Simulation summary

According to HSE, the silver chromium fluoride AgCr2F7 [P-1] has a theoretical smallest direct gap of 3.20 eV.
According to HSEsol, the thallium cadmium oxide Tl2CdO2 [R-3m] has a ΔH_f of -0.71 eV/atom.
At the r²SCAN level, a (121)-oriented Zn2Be3Si5N10 surface [I-4] (remark: may be polar) shows a surface formation energy of 2.99 J/m².
At the r²SCAN level, the nickel beryllium germanide Ni2BeGe [Fm-3m] shows a D_calc of 7.88 g/cm^3, an energy above the convex hull of competing phases of 82 meV atom⁻¹, an atomization energy per atom of 4.53 eV/atom and a DOS at the Fermi level of 0.42 per eV per atom.
According to revTPSS, the Rh-In-Ga compound Rh2InGa [P4/mmm] has a ΔH_f of -0.63 eV/atom.
At the r²SCAN level, the palladium iridium telluride Pd2IrTe3 [Pnma] shows a B_0 of 114 GPa.
According to r2SCAN+rVV10, Ti9GeAs8 [P-6m2] has a rigidity modulus of 75 GPa and an elastic modulus (E) of 189 GPa.
At the HSE06 with spin-orbit coupling where it matters, at 300 K level, CdSiN2 [Pna21] (carriers: holes) shows a hole density-of-states effective mass (HSE06) of 2.05 m₀.
At the r2SCAN+D4 level, Bi6NbO8Cl7 [P2_1/m] shows a rigidity modulus of 29 GPa and an elastic modulus (E) of 72 GPa.
At the r2SCAN+U level, the nickel platinum oxide NiPtO3 [P2_1/c] shows a B_0 of 210 GPa.
According to r²SCAN, Hf10Sn2Sb6O [C2] (spin polarisation off) has a theoretical electronic band gap of 0.00 eV.
At the r²SCAN level, Gd2BeB2O7 [P-421m] shows a rigidity modulus of 108 GPa and an elastic modulus (E) of 273 GPa.
According to HSE, the calcium neodymium scandium oxide CaNdScO4 [Pnma] (remark: 4f levels left out) has a theoretical smallest direct gap of 4.75 eV and a theoretical band gap in the presence of spin-orbit coupling of 4.74 eV.
At the GGA-PBEsol level, the barium niobium oxide Ba2Nb4O7 [I4/mmm] shows a mean atomic volume of 14.2 Å3/atom.
At the r²SCAN level, the (110) surface of KBTeO5 [Pna21] (remark: may be polar) shows a surface formation energy of 0.93 J/m².
At the r²SCAN level, a (120)-oriented IrSiAs surface [Pmn2_1] shows a vacuum work function of 5.03 eV.
According to r²SCAN, the Sc-V-Fe compound ScVFe2 [Fm-3m] has a D_calc of 5.98 g/cm^3, an energy above the convex hull of competing phases of 180 meV atom⁻¹, an atomization energy per atom of 4.46 eV/atom and a DOS at the Fermi level of 0.92 per eV per atom.
At the r²SCAN level, Li6Mg2Cd3ZnTe6Br6 [Pm] shows a D_calc of 4.02 g/cm^3, an energy above the convex hull of competing phases of 33 meV atom⁻¹ and an atomization energy per atom of 2.84 eV/atom.
At the r2SCAN+rVV10 level, the lanthanum aluminum nitride LaAlN2 [P4/nmm] shows a D_calc of 6.13 g/cm^3, an energy above the convex hull of competing phases of 97 meV atom⁻¹ and an atomization energy per atom of 5.95 eV/atom.
At the r2SCAN+rVV10 level, SiBAsO6 [P2_1] shows a DOS effective mass of electrons m_de of 0.79 m₀, a hole density-of-states effective mass of 15.69 m₀, a minimum energy separation to the next conduction band for states near the CBM of 0.41 eV, an effective electron mass m_n* in the direction of lowest mass of 0.68 m₀, an electron effective mass in the heaviest direction of 1.20 m₀ and a magnitude of the exchange splitting of the conduction band edge of 0.00 eV.
At the r²SCAN level, the Sc-Ni-Sn compound ScNi4Sn [F-43m] shows a ΔH_f of -0.38 eV/atom.
According to RPBE, MgHf4Nb6Sn4C8 [P2/m] (compare: mixture) has a RPBE equilibrium volume of 15.90 Å3/atom and an energy of formation E_f at the RPBE level of -0.544 eV/atom.
According to r²SCAN, NaCaZrTaO6 [P21] has a mean atomic volume of 12.3 Å3/atom.
At the r²SCAN level, Cr2GeO5 [C2/c] shows a D_calc of 5.44 g/cm^3, an energy above the convex hull of competing phases of 50 meV atom⁻¹ and an atomization energy per atom of 5.29 eV/atom.
According to r²SCAN, Na3Bi2O6 [P2/c] has a B_0 of 59 GPa.
At the G0W0 with spin-orbit coupling level, Cs8Hf2Zr2Ti11GeO35Te [P1] shows a theoretical electronic band gap of 5.06 eV.
According to r2SCAN+rVV10, the potassium mercury thallium telluride K9Hg5TlTe5 [P4_2/m] has a magnetization M of 0.00 μB per atom.
According to HSE, Na12Nb4O15(O2) [Cm] has a theoretical smallest direct gap of 4.72 eV, a theoretical band gap in the presence of spin-orbit coupling of 4.71 eV, a D_calc of 3.74 g/cm^3 and an energy above the convex hull of competing phases of 38 meV atom⁻¹.
At the r²SCAN level, the barium chromium sulfide Ba2CrS4 [Pnma] (remark: the magnetic order is undecided) shows a magnetization M of 0.29 μB per atom.
According to PBEsol ΔSCF, scaled to measurement, La2SiO5 [P21/c] has an estimated position of the lowest-energy 4f–5d absorption of trivalent cerium of 3.52 eV.
At the r2SCAN+rVV10 level, HgScIO6 [P312] shows a ΔH_f of -1.35 eV/atom.
At the HSE level, Ca6La5InGa18O6S36 [P1] shows a theoretical electronic band gap of 2.70 eV.